First-principles data

According to PBEsol, a (11-20)-oriented BeCd<sub>3</sub>S<sub>2</sub>Te<sub>2</sub> surface (space group R3m) (10.5 Å thick film) has a computed smallest direct gap of 1.334 eV.

According to AM05, a (100)-oriented NiZrP<sub>2</sub> surface (space group P4/nmm) (3.6 Å thick film) has an E<sub>vac</sub> − E<sub>F</sub> of 4.20 eV.

At the r2SCAN-L level, Sr<sub>4</sub>RhAu (space group P4/mmm) (remark: doubtful: it includes the strain energy of another functional's geometry) shows a formation energy of -0.37 eV/atom.

At the r2SCAN level, a (10-10)-oriented ScCoGe surface (space group P-62m) (11.0 Å thick film) shows a mean density of states in a window of roughly ±0.2 eV centred on E<sub>F</sub> of 0.765 states/eV per atom.

According to r2SCAN+rVV10+SOC, a (11-20)-oriented SrCuBi surface (space group P-6m2) (13.6 Å thick film) has a mean density of states in a window of roughly ±0.2 eV centred on E<sub>F</sub> of 0.180 states/eV per atom.

According to HSE06, the point defect Pb<sub>Cu</sub> (site 1 of 2) in kesterite CZGeS (sublattice concentration 1/8) has a computed maximum bandgap in the neighbourhood of the Fermi energy of 1.268 eV and a computed occupied-unoccupied gap of 0.000 eV. Experiment gives undoped Cu2ZnGeS4 (kesterite, I-4) a band gap of 1.85 eV (direct).

According to r2SCAN, a (100)-oriented Cs<sub>2</sub>SnCl<sub>4</sub>Br<sub>2</sub> surface (space group I4/mmm) (7.5 Å thick film) has an electron affinity of 4.34 eV.

According to r2SCAN, the point defect S<sub>O</sub> (next to 2 Bi) in Bi<sub>6</sub>MoO<sub>12</sub> (space group R-3) (sublattice concentration 1/24) (remark: doubtful: the cells may differ in a second way, such as a distortion that only some of them made, so their differences needn't come from the stated change) has a substitution energy of 2.61 eV.

At the r2SCAN level, ordered CuAl<sub>0.25</sub>Ga<sub>0.75</sub>Te<sub>2</sub> (space group C2) shows a formation energy of -0.37 eV/atom.

At the HSE12 level, a neutral Mn vacancy in MnPd7 (space group Fm-3m) (32-atom cell) (remark: not the ground state; doubtful) shows a total spin magnetic moment of the cell of 24.8 μ_B.

At the PBEsol level, Zn substituting for Ag in Au3Ag2Bi3 (space group P63/mcm) (1 in 8) shows a substitution energy of -0.04 eV.

According to r2SCAN, a (010)-oriented Sc<sub>2</sub>InN<sub>3</sub> surface (space group C2/c) (14.4 Å thick film) has a mean nearest-neighbour distance of 2.192 angstrom, a film thickness t from the outermost nuclear positions of 12.75 angstrom and a closest atom–atom distance of 2.114 angstrom.

According to r2SCAN, the point defect Sn<sub>In</sub> in MgAuIn (space group F-43m) (sublattice concentration 1/16) has an a of 6.454 angstrom, a mean dopant–neighbour distance over the 4 closest atoms of 2.785 angstrom and a volume change per atom of -0.041 %.

At the HSE06 level, the (110) face of cobalt monoboride (CoB) (space group I4<sub>1</sub>/amd) (4.1 Å thick film) shows a mean density of states in a window of roughly ±0.2 eV centred on E<sub>F</sub> of 0.185 states/eV per atom.

According to PBEsol, the neutral point defect V<sub>Cu</sub> (next to 6 Cu and 8 Zr) in Zr<sub>4</sub>RhCu<sub>3</sub> (space group R-3m) (pure-element reservoirs, 32-atom supercell) has a formation energy E<sub>f</sub> of 1.21 eV.

According to HSE06, the point defect Pt<sub>Fe</sub> in FeAl<sub>6</sub> (space group Cmcm) (sublattice concentration 1/4) has a mean density of states in a window of roughly ±0.4 eV centred on E<sub>F</sub> of 0.267 states/eV per atom.

At the PBEsol level, the point defect Pd<sub>Au</sub> (site 1 of 2) in Au<sub>3</sub>Ag<sub>12</sub>Cu (space group P4/mmm) (sublattice concentration 1/6) shows a mean density of states in a window of roughly ±0.4 eV centred on E<sub>F</sub> of 0.294 states/eV per atom.

According to PBEsol, Ti<sub>3</sub>Ir<sub>2</sub>In<sub>3</sub> (space group P-62m) has a formation energy of -0.54 eV/atom.

According to SevenNet-0 (machine-learned potential), dilithium oxide (Li<sub>2</sub>O) (space group P4<sub>2</sub>/mnm) has a cell volume per atom of 9.9 Å³ per atom. Measurements on Li2O (Fm-3m) find a volume of 8.19 Å³/atom (diffraction).

According to HSE06, a (110)-oriented Sr<sub>2</sub>SbBr surface (space group I4<sub>1</sub>/amd) (9.2 Å thick film) has an electron affinity of 2.47 eV.

At the optPBE-vdW level, a (11-20)-oriented LaAg<sub>2</sub>Zn surface (space group R-3m) (4.6 Å thick film) shows a mean density of states in a window of roughly ±0.2 eV centred on E<sub>F</sub> of 1.010 states/eV per atom.

At the N12 level, the point defect Nb<sub>Zr</sub> (next to 4 Hf, 4 Zn and 4 Zr) in HfZr<sub>4</sub>Zn<sub>3</sub> (space group P4/mmm) (sublattice concentration 1/16) (remark: doubtful: it includes the strain energy of another functional's geometry) shows a substitution energy of 0.57 eV.

At the HSE12+SOC level, CsTe<sub>2</sub>O<sub>6</sub> (space group Fd-3m) shows a mean density of states in a window of roughly ±0.4 eV centred on E<sub>F</sub> of 0.041 states/eV per atom.

According to r2SCAN, caesium silver bismuth chloride (Cs<sub>2</sub>AgBiCl<sub>6</sub>) (space group I4/m) (remark: doubtful: it includes the strain energy of another functional's geometry) has a formation energy of -1.57 eV/atom.